Calculated properties

| formula | space group | system | theory | result | experiment |
|---|---|---|---|---|---|
| Y4Ni2Zn3 | P2/m | - | r2SCAN, from the optical spectrum | plasma frequency ω_p of the free electrons 3.56 eV | - |
| Li2PtAu | #139 | - | r2SCAN+rVV10 | majority-minus-minority spin polarisation of the current 0.0 %; √⟨v_F²⟩ 10.87 10⁵ m/s; smallest unscreened plasma frequency for any polarisation direction 4.48 eV; resistivity scaling figure of merit ρ_0 × λ 10.5 10⁻¹⁶ Ω m²; resistivity–mean free path product along the most favorable axis 8.2 10⁻¹⁶ Ω m²; ρλ along the worst axis 23.3 10⁻¹⁶ Ω m² | - |
| Zr2Cu | I4/mcm | - | PBEsol | logarithmic average phonon frequency ω_log 11.0 meV; defect-free London length λ_L 85 nm; clean-limit coherence length 7 nm; spread of SC gap Δ(k) over the FS 34 %; electron–phonon coupling constant times mean square phonon energy 284 meV² | - |
| AuCrTeSe | #160 | - | r2SCAN+rVV10 | calculated E_gap 0.25 eV | - |
| distorted infinite-layer CaFeO2 | - | - | HSE06 | E_form -2.27 eV atom⁻¹ | - |
| BBO | #15 | - | r2SCAN | optical dielectric constant 2.66; lowest zone-centre optical mode frequency 30 cm^-1; highest Γ-point phonon frequency including LO–TO splitting 1561 cm^-1 | - |
| RbCl5 | #139 | - | r2SCAN+rVV10 | mass density 2.23 g/cm^3; energy relative to the most stable decomposition products 102 meV/atom; cohesive energy per atom 2.07 eV atom⁻¹ | - |
| Sr2ICl3 | Pn-3m | - | HSE06 | calculated smallest direct gap 5.59 eV | - |
| Sm3SbO7 | #38 | - | r2SCANh | E_form -3.19 eV atom⁻¹ | - |
| K2BiH | #63 | - | r2SCAN | mass density 3.09 g/cm^3; energy relative to the most stable decomposition products 27 meV/atom | - |
| TaNBr | #59 | compare: mixture | PBEsol against the same mixture | PBEsol decomposition energy ΔE_decomp (compound minus competing-phase mixture) 34 meV/atom | - |
| Ca2H2Br | #164 | - | isotropic Eliashberg theory in r2SCAN | isotropic Eliashberg T_c (r2SCAN) 0.2 K | - |
| LiTcN2 | #194 | - | HSE06 | calculated smallest direct gap 2.71 eV | - |
| CuAlSn2P4 | #82 | - | a calculation of effective masses (r2SCAN on HSE06's structure, without spin-orbit coupling) | average effective mass of holes 0.42 m_e; electron density-of-states effective mass 0.47 m_e; effective electron mass m_n* in the direction of lowest mass 0.24 m_e; heaviest principal electron mass 0.34 m_e; interband spacing to the next-higher band at the electron band edge 0.25 eV; DOS effective mass m_d* for holes 1.06 m_e | - |
| CaC6 | #191 | - | r2SCAN with the coupling to phonons | electronic heat capacity coefficient γ_el (r2SCAN functional) 7.52 mJ/(mol K²) | - |
| Ga3SbP2 | #44 | - | HSE06 | E_form -0.38 eV atom⁻¹ | - |
| Sc(SO4)Cl | #129 | - | r2SCAN+rVV10 | E_form -2.32 eV atom⁻¹ | - |
| LiLaAsH | #187 | - | r2SCAN | E_form -1.21 eV atom⁻¹ | - |
| sodium stannite | #60 | - | r2SCAN+rVV10 | calculated Kane parameter E_p for the transition across the lowest direct bandgap 0.00 eV | - |
| ABW-type RbAlSiO4 | - | - | r2SCAN | static dielectric constant ε_0 7.2 | - |
| B2 YbAu | - | - | isotropic Eliashberg theory in PBEsol | superconducting transition temperature from isotropic Eliashberg theory 0.0 K | - |
| Au5Cd | R32 | - | anisotropic Eliashberg theory in PBEsol | T_c (aniso. Eliashberg) 0.0 K | - |
| cesium auride | #189 | - | r2SCAN+rVV10 | volume 39.9 Å^3/atom | CsAu (Pm-3m): volume 38.71 Å³/atom (diffraction) |
| Ca3B2N4 | #148 | - | r2SCAN | static dielectric constant ε_0 14.2 | - |